Crystal	Space group	System	observed	Theory	Remark	Highest-frequency Γ mode without LO–TO splitting [cm^-1]
anticotunnite Li2O	-	ε_[010] = +1%, uniaxial	unstrained Li2O (antifluorite, Fm-3m): highest zone-centre phonon 520 cm⁻¹ (powder, Raman spectroscopy)	r2SCAN+D4	without LO-TO splitting	687
FrCs2I2Br	#8	-	-	DFT (PBEsol)	without LO-TO splitting	80
Ti3C	#167	fixed Ti3O cell	-	SevenNet-0 (machine-learned potential)	without LO-TO splitting	554
1T-SiTe2	P-3m1	+1% uniaxial strain along [11-20]	-	r2SCAN+D3(BJ)	without LO-TO splitting	332
In4NP2As	#156	-	-	PET-MAD-S 1.6 (machine-learned potential)	without LO-TO splitting	521
Y2HfAs3	#164	-	-	HSE06 hybrid DFT	without LO-TO splitting	227
Sr2Zn4AlInSi2	#5	-	-	PET-MAD-S 1.6 (machine-learned potential)	without LO-TO splitting	335
TaPd2	#71	under uniaxial strain of -2.25% in the [001] direction, other dimensions fixed	-	DFT (PBEsol)	without LO-TO splitting	226
BiVO4	I41/a	on the lattice of InVO4	unstrained BiVO4 (monoclinic fergusonite-type (scheelite-derived), C2/c): highest zone-centre phonon 830 cm⁻¹ (single crystal, 300 K, Raman spectroscopy)	MACE-MPA-0 (machine-learned potential)	without LO-TO splitting	861
K3RbIn2Sb2	#6	-	-	DFT (PBEsol)	without LO-TO splitting	179
Ba2Bi2O2Te3	#12	fixed Ba2Bi2O2Se3 cell	-	DFT (PBEsol)	without LO-TO splitting	487
ZnHgSe2	Cm	-	-	DFT (PBEsol)	without LO-TO splitting	209
Mg2AgGaSe4	#121	shear strain of +3.38% between the [100] and [001] directions	-	DFT (PBEsol)	without LO-TO splitting	280
BaScAgS2Se	#63	-	-	r2SCAN meta-GGA	without LO-TO splitting	304
Sr6Cu2AuBi3	#71	-	-	HSE06 hybrid DFT	without LO-TO splitting	127
AuNCO	#63	-	-	rVV10	without LO-TO splitting	2146
SrBiBO4	#12	fixed BaBiBO4 cell	-	DFT (PBEsol)	without LO-TO splitting	1263
Cu3VSe3Te	R3m	on the lattice of Cu3VS3Te	-	r2SCAN meta-GGA	without LO-TO splitting	353
SrRh3Sn2	P6mm	-	-	PET-OMat-S (machine-learned potential)	without LO-TO splitting	233
ordered AlP0.75As0.25	#160	-	-	GFN1-xTB (tight binding)	without LO-TO splitting	423
Ba2GaNbO6	#225	-	-	DFT (PBEsol)	without LO-TO splitting	767
InGaS2Se	#8	(001) biaxial strain, ε = +2.25%	-	HSE06 hybrid DFT	without LO-TO splitting	326
TiCuAl5	P4/mmm	-	-	PET-OMat-S (machine-learned potential)	without LO-TO splitting	336
InGaAsSb	#25	under uniaxial strain of -4.5% in the [100] direction, other dimensions fixed	-	DFT (PBEsol)	without LO-TO splitting	246